Calculated properties

Calculations on elpasolite CLYC [Fm-3m] (at 1.5 GPa) with PET-OMat-S+D3(BJ) (machine-learned potential) yield a volume of 26.8 Å³/atom. In the lab, Cs2LiYCl6 (Fm-3m) at ambient pressure shows a volume of 28.82 Å³/atom (diffraction). With SevenNet-l3i5 (machine-learned potential), we obtain for tetragonal cesium iron bromide (CsFeBr4) [P4/mmm] a formation energy of -0.88 eV/atom. Calculations on TaNbP2 [P-6m2] with RPBE yield a density of states within about 0.2 eV of the Fermi level of 0.606 states/eV per atom and a mean Fermi velocity of 3.469 10⁵ m/s. Calculations on InN (indium nitride) (+0.75% biaxial strain in the (0001) plane) with GGA-PBE yield a volume of 16.2 Å³/atom. Experiment gives unstrained InN (P63mc) a volume of 15.39 Å³/atom (diffraction). Calculations on cubic intermetallic Cu5Co3 [Im-3m] with WC (remark: doubtful: it includes the strain energy of another functional's geometry) yield a formation energy of 0.25 eV/atom. With r²SCAN, we obtain for Sr3P4 [Fdd2] (remark: doubtful) a hole mass (harmonic mean over directions) of 1.290 m_e. Calculations on Sn3S4Se2 [Cm] with LDA yield a hole mass (harmonic mean over directions) of 0.685 m_e. Calculations on TiPtSe2Te2 [P3m1] (+1.5% biaxial strain in the (0001) plane, other dimensions held) with LDA (remark: doubtful: the average over energy may be far from the value at the Fermi level itself, and can even change the other way) yield a density of states within about 0.4 eV of the Fermi level of 0.422 states/eV per atom. Calculations on LuCr5Al7 [Imm2] with GGA-PBE yield a formation energy of -0.18 eV/atom. With GFN1-xTB (tight binding), we obtain for SnGeSi [Imm2] (+2% uniaxial strain along [100]) an energy relative to the unstrained cell of 2.391 meV/atom and a uniaxial stress, positive in tension of 1.421 GPa. With r²SCAN, we obtain for rhombohedral ZrTiSiN [R3m] a density of states within about 0.2 eV of the Fermi level of 0.516 states/eV per atom and a mean Fermi velocity of 4.808 10⁵ m/s. Calculations on β-tin germanium [I41/amd] with LDA yield a density of states within about 0.2 eV of the Fermi level of 0.382 states/eV per atom and a mean Fermi velocity of 13.68 10⁵ m/s. Calculations on tetragonal lanthanum palladium antimonide (LaPd2Sb2) [P4/nmm] (+1% biaxial strain in the (100) plane, other dimensions held) with r²SCAN yield a density of states within about 0.2 eV of the Fermi level of 0.363 states/eV per atom, an energy relative to the unstrained cell of 3.092 meV/atom and a mean in-plane stress, positive in tension of 2.096 GPa. With PET-OMat-S (machine-learned potential), we obtain for GaAs (gallium arsenide) a shear modulus (Hill average) of 38.34 GPa, a Young's modulus (Hill average) of 94.52 GPa and an energy relative to the wurtzite structure of -3.94 meV/atom. When it is measured, the shear modulus is 48.8 GPa (zincblende, isotropic polycrystal average) and the Young's modulus is 119 GPa (single crystal). Calculations on orthorhombic ordered Hf0.5Ti0.5O2 [Pmmm] (-2% biaxial strain in the (001) plane) with r²SCAN yield a longest distance from Ti to its first shell of neighbours of 2.051 Å and a strain normal to the (001) plane of 0.767 %. Calculations on a sheet of MoSTe (+1% biaxial strain in its plane) with GGA-PBE yield an energy relative to the unstrained cell of 2.337 meV/atom and a mean in-plane stress, positive in tension of 1.236 N/m.